First-principles data

compound; symmetry; functional; magnetization M [μ_B/atom]; expt.
tetragonal TiPd5Si; P4/mmm, tetragonal; r2SCAN meta-GGA; 0.00; -
monoclinic Ag2CuPtO4; P2/m, monoclinic; r2SCAN+U; 0.00; -
tetragonal Sr4Ti3IrO12; P4/m, tetragonal; r2SCAN meta-GGA; 0.00; -
orthorhombic Ti11Rh9Pt4; Cmmm, orthorhombic; r2SCAN meta-GGA; 0.06; -
rhombohedral Ta2Co3Au2; R-3m, rhombohedral; r2SCAN meta-GGA; 0.26; -
Sr2NiBr6; P21/c; r2SCAN+U+rVV10; 0.00; -
orthorhombic ScVSb; Pnma, orthorhombic; r2SCAN meta-GGA; 0.00; -
Ba5Mn3O12Cl apatite; -; r2SCAN+U; 0.10; -
orthorhombic KNa2OsO5; Immm, orthorhombic; r2SCAN meta-GGA; 0.00; -
Na3PaU2S6; C2/m; r2SCAN meta-GGA; 0.00; -
CrIr5; Cmmm; r2SCAN meta-GGA; 0.18; -
La2Ga2Ge; Cmcm; r2SCAN meta-GGA; 0.00; -
rhombohedral Eu4N2HBr; R-3m, rhombohedral; r2SCAN meta-GGA; 3.50; -
ScCoGa2; Cmcm; r2SCAN meta-GGA; 0.00; -
tetragonal GdNi2P2; I4/mmm, tetragonal; r2SCAN meta-GGA; 0.00; -
double perovskite Ca2FeOsO6; P2_1/c, monoclinic; r2SCAN+U; 0.20; -
Nb3Co8Al; P3m1; r2SCAN meta-GGA; 1.13; -
rhombohedral Li4Y3PaTe8; R-3m, rhombohedral; r2SCAN+rVV10; 0.00; -
rhombohedral Na2OsCl6; R-3, rhombohedral; r2SCAN+rVV10; 0.00; -
orthorhombic CsLuNiO3; Cmcm, orthorhombic; r2SCAN+U; 0.00; -
orthorhombic Ca7Cd3N2; Cmmm, orthorhombic; r2SCAN meta-GGA; 0.00; -
hexagonal EuNiGeH2; P6_3/mmc, hexagonal; r2SCAN meta-GGA; 0.00; -
BaSrCuO4; I4mm; r2SCAN meta-GGA; 0.00; -
hexagonal CeCd3P3; P6_3/mmc, hexagonal; r2SCAN meta-GGA; 0.00; -
tetragonal VPd3Cu2; P4/mmm, tetragonal; r2SCAN meta-GGA; 0.00; -
tetragonal CaPaMo2O8; I-4, tetragonal; r2SCAN+U; 0.25; -
triclinic Cr19S30; P-1, triclinic; r2SCAN meta-GGA; 1.10; -
trigonal K3AgCu2Br8; P-3m1, trigonal; r2SCAN+U+rVV10; 0.00; -
NiPt; I41/amd; r2SCAN meta-GGA; 0.64; Ni0.5Pt0.5 (alloy, Fm-3m): saturation moment per atom = 0.22 μB (average moment per atom)
trigonal RbNiInBr6; P312, trigonal; r2SCAN+U+rVV10; 0.22; -
Cs3Mn2Br8; R-3m; r2SCAN+U+rVV10; 0.69; -
orthorhombic Rb2VCl3F; Immm, orthorhombic; r2SCAN+U+rVV10; 0.00; -